Computed values

Task: estimate the PBE result for zinc silicon nitride (ZnSiN2) (R3m, rhombohedral) ((0001) biaxial strain, ε = -3%) (remark: without LO-TO splitting).
Answer: ω_max(Γ) 1021 1/cm

Q: What does PBE+U give for titanium orthosilicate (TiSiO4) (F-43m, cubic) (remark: without LO-TO splitting)?
A: The ω_max(Γ) is 1044 1/cm.

Q: What does MACE-MPA-0 (machine-learned potential) give for Fe2ZnB2 (Cmmm, orthorhombic) (remark: without LO-TO splitting)?
A: The ω_max(Γ) is 872 1/cm.

Q: What does PBE give for ordered Al0.5Ga0.5As (P3m1, trigonal) (remark: without LO-TO splitting)?
A: The ω_max(Γ) is 357 1/cm.

Task: estimate the r2SCAN result for GaAlN2 (P3m1) (remark: without LO-TO splitting).
Answer: ω_max(Γ) 720 1/cm

Task: estimate the PET-MAD-S 1.6 (machine-learned potential) result for ordered Sc0.5Ga0.5N (P4/mmm, tetragonal) (lattice parameters set to ScInN2 values) (remark: without LO-TO splitting).
Answer: ω_max(Γ) 468 1/cm

Task: estimate the PBEsol result for marcasite-type ruthenium diarsenide (Pnnm, orthorhombic) (uniaxially strained by -0.75% along [010]) (remark: without LO-TO splitting).
Answer: ω_max(Γ) 309 1/cm

Q: What does PBEsol give for diamond cubic elemental silicon (remark: without LO-TO splitting)?
A: The ω_max(Γ) is 508 1/cm.
In the lab, it shows a highest zone-centre phonon of 521 cm⁻¹ (at room temperature, by Raman spectroscopy).